DFT results

At the HISS level, 1T-VS<sub>2</sub> [P-3m1, trigonal] shows a maximum local spin moment of 1.158 μ_B.
At the r²SCAN+rVV10 level, MnBi2S4 [P-1] (remark: not the ground state) shows a maximum local spin moment of 4.481 μ_B.
At the r2SCAN meta-GGA level, a (001)-oriented NiWO<sub>4</sub> surface [P2<sub>1</sub>/c, monoclinic] (film 5.0 angstroms in thickness) shows a maximum local spin moment of 1.654 μ_B.
At the HSE12s level, CuNiO<sub>2</sub> [C2/m, monoclinic] (remark: doubtful) shows a maximum local spin moment of 1.737 μ_B.
At the optB88-vdW level, a neutral Ga vacancy (site 1 of 3) in Ga3Al3P4As2 [P3m1] (48-atom cell) shows a maximum local spin moment of 0.446 μ_B.
According to r2SCAN meta-GGA, Mo substituting for Sr (12-fold site) in Ruddlesden–Popper Sr3Ti2O7 [I4/mmm] (8.33% Mo) (remark: doubtful: two programs disagree under PBEsol) has a maximum local spin moment of 2.727 μ_B.
At the HSE06 hybrid DFT level, K<sub>2</sub>RhF<sub>6</sub> [P-3m1, trigonal] shows a maximum local spin moment of 0.801 μ_B.
At the HISS level, a (001)-oriented YFeF<sub>6</sub> surface [Fm-3m, cubic] (film 8.2 angstroms in thickness) shows a maximum local spin moment of 4.175 μ_B.
At the GGA-PBEsol level, a Re-for-Ta substitution in wolframite-type ScTaO<sub>4</sub> [P2/c, monoclinic] (substituted fraction x = 1/4) (remark: doubtful: differences from other cells or methods may come from unequal k-meshes, smearings or other settings) shows a maximum local spin moment of 0.953 μ_B.
At the HSEsol level, a slab model of the (110) surface of Co<sub>2</sub>ZnSi (approximately 11 Å thick, indexed in the ordered unit cell, with Ni on the outermost Co sites) (remark: doubtful) shows a maximum local spin moment of 1.248 μ_B.
At the r2SCAN meta-GGA level, ErPb15S16 [Im-3m] (remark: doubtful) shows a maximum local spin moment of 2.542 μ_B.
At the HSE06 hybrid DFT level, Ca<sub>2</sub>GdO<sub>3</sub> [C2/m, monoclinic] shows a maximum local spin moment of 7.046 μ_B.
According to HSE12s, a (10-10)-oriented BaMnP<sub>2</sub>Se<sub>8</sub> surface [P-3, trigonal] (film 10.5 angstroms in thickness) has a maximum local spin moment of 4.138 μ_B.
According to GGA-PBEsol, tavorite LiNiSO<sub>4</sub>F has a maximum local spin moment of 1.611 μ_B.
At the HSE06 hybrid DFT level, a (110)-oriented Hf<sub>3</sub>MnN surface [Cmcm, orthorhombic] (film 12.4 angstroms in thickness) shows a maximum local spin moment of 4.341 μ_B.
At the vdW-DF2 level, SrNi<sub>4</sub>O<sub>8</sub> [R-3m, rhombohedral] shows a maximum local spin moment of 1.159 μ_B.
According to r²SCAN+D3(BJ), a 2D sheet of MgMoF<sub>6</sub> [C2/m, monoclinic] (N = 2 layers) has a maximum local spin moment of 1.263 μ_B.
At the rev-vdW-DF2 level, Ca4IrO6 [R-3c] shows a maximum local spin moment of 0.573 μ_B. In experiments on it, the ordered moment is 0.42 μB (for Ir, 4 K, neutron powder diffraction).
According to optB86b-vdW, MoBr<sub>4</sub> [C2/m, monoclinic] has a maximum local spin moment of 0.626 μ_B.
According to r²SCAN+D4, a neutral Al vacancy defect in Ga<sub>3</sub>AlSe<sub>2</sub>S<sub>2</sub> [P3m1, trigonal] (calculated in a cell of 32 atoms) has a maximum local spin moment of 0.071 μ_B.
According to HSE12, Sr<sub>3</sub>PbCu<sub>2</sub>O<sub>6</sub> [C2, monoclinic] (remark: doubtful) has a maximum local spin moment of 0.641 μ_B.
According to LAK, CsNiC<sub>2</sub>N<sub>2</sub>Br [I4/mmm, tetragonal] has a maximum local spin moment of 1.645 μ_B.
At the GGA-PBEsol level, CaV<sub>2</sub>O<sub>5</sub> [Pmmn, orthorhombic] (remark: not the ground state) shows a maximum local spin moment of 0.740 μ_B.
According to GGA-PBEsol, a Pt-for-Ni substitution in NiCr<sub>2</sub>O<sub>4</sub> [I4<sub>1</sub>/amd, tetragonal] (substituted fraction x = 1/4) has a maximum local spin moment of 2.344 μ_B.